GGA-PBE predicts that LuCu3S3 in R-3, #148 has a density of 6.33 g cm⁻³, an energy relative to the most stable decomposition products of 12 meV per atom and a cohesive energy per atom of 4.24 eV atom⁻¹. Experimentally, LuCu3S3 (trigonal, P-3) has a density of 6.47 g/cm³ (X-ray).
r²SCAN+rVV10 gives Cs5Pb3F15 in P6_3mc, #186 a magnetic moment per atom of 0.0 μ_B/atom.
GGA-PBE predicts that defect chalcopyrite ZnAl2Se4 has a volume of 25 Å3/atom. Measurements on it find a volume of 23.58 Å³/atom (diffraction).
rev-vdW-DF2 gives AcCl2F in P6_3/mmc, #194 a theoretical min. direct gap of 4.73 eV.